DFT results

Co2RuSi2 (space group R3m) by PET-OMat-S (machine-learned potential) -> volume 11.8 Å³/atom
SSe3TiZr (space group Pm) by rev-vdW-DF2 -> volume 22.6 Å³/atom
2H-CuO2Sc (space group P63/mmc) by DFT (r2SCAN) -> volume 12.8 Å³/atom; vs lab value: volume 12.74 Å³/atom (290 K, diffraction)
C9H8BrNO2 (space group P-1), pressure: 6 GPa by r2SCAN+D3(BJ) -> volume 8.2 Å³/atom; vs lab value: C9H8BrNO2 (P-1) at ambient pressure: volume 11.08 Å³/atom (296 K, diffraction)